DFT results

Crystal; Symmetry; System; Theory; Remark; net spin moment [μ_B/atom]; lab value
HfTiV4Mn6; I4/mmm, #139; -; r2SCAN; doubtful; 0.5; -
FeSn (iron monostannide); Cmmm, #65; -; r2SCAN; -; 1.2; -
InFeF6; P-1, #2; -; LDA; -; 0.0; -
CoIrAg; I4mm; on the lattice of CoNiAg; TPSS; -; 0.6; -
FePtNi10; C2/m; -2.4% uniaxial strain along [010]; r²SCAN+rVV10; -; 0.9; -
BaSr2NiS4; C2/c, #15; -; GAM; not the ground state; 0.2; -
Sr2MnSnO6; I4/m; -2.4% biaxial strain in the (001) plane; DD-r²SCANH; -; 0.3; -
CuSeO3; P-1; at 8 GPa; LDA; not the ground state; 0.2; CuSeO3 (Pnma) at ambient pressure: saturation moment per atom 0.16 μB (powder, SQUID magnetometry in 1 T)
Sc3Co2Ga; P4/mmm, #123; -; LDA; -; 0.0; -
ZrTi2Co6Ge3; Immm, #71; -; PBEsol; -; 0.5; -
anti-ThCr2Si2-type Er2BiO2; -; -; PBEsol; -; 1.1; -
Ta2WCo; Fm-3m, #225; -; mBEEF; -; 0.3; -